Crystal; Symmetry; System; experiment; Functional; Remark; Result
monoclinic N2 Sc1 Y1; C2, No. 5; -; -; CAM-B3LYP; -; "computed largest eigenvalue gap in the neighborhood of the Fermi level 3.808 eV; computed occupied-unoccupied gap 3.808 eV"
cubic B3 Cs1 H3; Fm-3m, No. 225; Cs_{i}×, supercell of 28 atoms; -; r2SCAN+D3(BJ); -; "computed largest eigenvalue gap in the neighborhood of the Fermi level 3.680 eV; computed occupied-unoccupied gap 0.000 eV"
trigonal S1 Se1 Te2 W2; P3m1, No. 156; -; -; RS-DDH; -; "computed largest eigenvalue gap in the neighborhood of the Fermi level 0.851 eV; computed occupied-unoccupied gap 0.851 eV"
orthorhombic Cu1 O3 Si1; Pmma, No. 51; -; Cu1 O3 Si1 (dehydrated dioptase, R-3): band gap 3.52 eV (powder, 300 K, UV-VIS reflectance); DD-r2SCANH; "not the ground state; doubtful"; computed largest eigenvalue gap in the neighborhood of the Fermi level 5.493 eV
rocksalt CaO; Fm-3m, No. 225; Br_{O}, substituted fraction x = 1/16; undoped CaO (Fm-3m): band gap 7.0 eV; DD-PBE0; -; "computed largest eigenvalue gap in the neighborhood of the Fermi level 5.516 eV; computed occupied-unoccupied gap 0.000 eV"
Ge1 P1; -; O_{P} in a sheet, substituted fraction x = 1/18; -; HSE; -; "computed largest eigenvalue gap in the neighborhood of the Fermi level 0.649 eV; total spin magnetic moment of the cell 1 Bohr magnetons; maximum atom-resolved spin moment 0.084 Bohr magnetons"
tetragonal scheelite BiVO4; I4_1/a, No. 88; S_{O}, x_S = 6.25%; -; HSE; -; "computed largest eigenvalue gap in the neighborhood of the Fermi level 2.841 eV; computed occupied-unoccupied gap 2.841 eV"
tetragonal Ga2 Se4 Zn1; P-42m, No. 111; -; Ga2 Se4 Zn1 (phase not stated): band gap 2.2 eV (298 K, approximate); evGW0@r2SCAN; -; "computed largest eigenvalue gap in the neighborhood of the Fermi level 2.370 eV; computed occupied-unoccupied gap 2.370 eV"
orthorhombic Ag1 C1 N1 S1; Pnnm, No. 58; Cu_{Ag}, substituted fraction x = 1/8; Ag1 C1 N1 S1 (C2/c): band gap 3.4 eV (powder, nanostructure, diffuse reflectance); evGW0@PBEsol; -; "computed largest eigenvalue gap in the neighborhood of the Fermi level 3.503 eV; computed occupied-unoccupied gap 3.503 eV"
KMg2Cd2As3; R-3m; neutral Ar interstitial, 32-atom cell; -; HSE; -; "computed largest eigenvalue gap in the neighborhood of the Fermi level 0.879 eV; computed occupied-unoccupied gap 0.879 eV"
In2Ga2AlN5; I-4m2; -; -; evGW0@PBEsol; -; "computed largest eigenvalue gap in the neighborhood of the Fermi level 1.481 eV; computed occupied-unoccupied gap 1.481 eV"
Ba2SrTi3O9; Cm; Ca substituting for Ba, 1 in 4; -; GW (G0W0@PBE); -; "computed largest eigenvalue gap in the neighborhood of the Fermi level 3.575 eV; computed occupied-unoccupied gap 3.575 eV"
ZrVI6; P-31m; neutral I vacancy, 24-atom cell; -; HSE06+D3(BJ); not the ground state; "computed largest eigenvalue gap in the neighborhood of the Fermi level 0.929 eV; computed occupied-unoccupied gap 0.585 eV; total spin magnetic moment of the cell 8 Bohr magnetons; maximum atom-resolved spin moment 2.692 Bohr magnetons"
AuBiOSe; P21; Te substituting for Se (site 1 of 2), 1 in 8; -; DD-PBE0; -; "computed largest eigenvalue gap in the neighborhood of the Fermi level 1.067 eV; computed occupied-unoccupied gap 1.067 eV"
monoclinic Cu2 Ge1 Hg1 S2 Se2; C2, No. 5; Cl_{Se}, substituted fraction x = 1/8; -; HSE; -; "computed largest eigenvalue gap in the neighborhood of the Fermi level 0.499 eV; computed occupied-unoccupied gap 0.499 eV; total spin magnetic moment of the cell 1 Bohr magnetons; maximum atom-resolved spin moment 0.217 Bohr magnetons"
monoclinic Ga2Se3; -; Rh_{Ga} (site 1 of 2), x_Rh = 8.33%; undoped Ga2Se3 (β, Cc): band gap 2.04 eV (77 K, indirect, electroabsorption); HSE; doubtful; computed largest eigenvalue gap in the neighborhood of the Fermi level 0.905 eV
monoclinic Mg2 S4 Se1 Zn3; Cm, No. 8; -; -; HSE; -; "computed largest eigenvalue gap in the neighborhood of the Fermi level 3.281 eV; computed occupied-unoccupied gap 3.281 eV"
PbZrO3; Imma; Ga substituting for Pb, 1 in 8; -; GGA-PBEsol; -; "computed largest eigenvalue gap in the neighborhood of the Fermi level 1.483 eV; computed occupied-unoccupied gap 0.195 eV"
monoclinic S6 Se2 Sn3 Ti1; C2, No. 5; Te_{Se}, substituted fraction x = 1/4; -; HSE; -; "computed largest eigenvalue gap in the neighborhood of the Fermi level 0.733 eV; computed occupied-unoccupied gap 0.733 eV"
Cd10Hg2SbSe11; R3; -; -; r²SCAN; -; "computed largest eigenvalue gap in the neighborhood of the Fermi level 0.413 eV; computed occupied-unoccupied gap 0.000 eV"
MgI2; P3m1; -; -; SCAN+rVV10; -; "computed largest eigenvalue gap in the neighborhood of the Fermi level 3.970 eV; computed occupied-unoccupied gap 3.970 eV"
cubic Al1 Nb1 O6 Sr2; Fm-3m, No. 225; Ga_{Al}, substituted fraction x = 1/4; -; MS-B86bl; -; "computed largest eigenvalue gap in the neighborhood of the Fermi level 3.353 eV; computed occupied-unoccupied gap 3.353 eV"
LiNbO3-type ZnTiO3; R3c; -; ZnTiO3 (R-3): band gap 3.1 eV; SOGGA11-X; -; "computed largest eigenvalue gap in the neighborhood of the Fermi level 6.784 eV; computed occupied-unoccupied gap 6.784 eV"
triclinic Au1 Hg1 K1 S2; P-1, No. 2; -; -; PBEsol+D3(BJ); -; "computed largest eigenvalue gap in the neighborhood of the Fermi level 1.509 eV; computed occupied-unoccupied gap 1.509 eV"
rhombohedral Cl6 Cs1 Sb1; R-3, No. 148; -; -; r²SCAN; -; "computed largest eigenvalue gap in the neighborhood of the Fermi level 3.459 eV; computed occupied-unoccupied gap 2.458 eV"
monoclinic Pb7 S4 Se3; C2/m, No. 12; V_{S}× (site 2 of 2), supercell of 42 atoms; -; HSEsol; -; "computed largest eigenvalue gap in the neighborhood of the Fermi level 0.459 eV; computed occupied-unoccupied gap 0.459 eV"
ScBiSe3; R3m; Ti substituting for Sc, 14.3% Ti; -; vdW-DF-cx; -; "computed largest eigenvalue gap in the neighborhood of the Fermi level 0.886 eV; computed occupied-unoccupied gap 0.000 eV"
monoclinic Al5 Ga1 In2 N8; Cm, No. 8; -; -; r2SCANh; -; "computed largest eigenvalue gap in the neighborhood of the Fermi level 3.107 eV; computed occupied-unoccupied gap 3.107 eV"
monoclinic ordered GaP0.75As0.25; Cc, No. 9; N_{P} (site 1 of 3), substituted fraction x = 1/12; GaP0.75As0.25 (alloy, F-43m): band gap 2.12 eV (300 K, indirect, single-crystal epitaxial film, optical measurement); HSE; -; "computed largest eigenvalue gap in the neighborhood of the Fermi level 0.826 eV; computed occupied-unoccupied gap 0.826 eV"
rhombohedral Au3 Bi2 Fr1 Rb2; R-3m, No. 166; Ge_{Bi}, substituted fraction x = 1/8; -; HSE; doubtful: the step to a band edge, which was taken from another method's bands, may not hold here; computed largest eigenvalue gap in the neighborhood of the Fermi level 0.294 eV
Ge7Si3; Cm; Al substituting for Si (site 1 of 3), 1 in 9; -; HSE; -; "computed largest eigenvalue gap in the neighborhood of the Fermi level 0.887 eV; computed occupied-unoccupied gap 0.000 eV"
monoclinic Ba2 Ge1 P2; P2_1/c, No. 14; Al_{Ge}, substituted fraction x = 1/8; -; r²SCAN; doubtful; computed largest eigenvalue gap in the neighborhood of the Fermi level 0.341 eV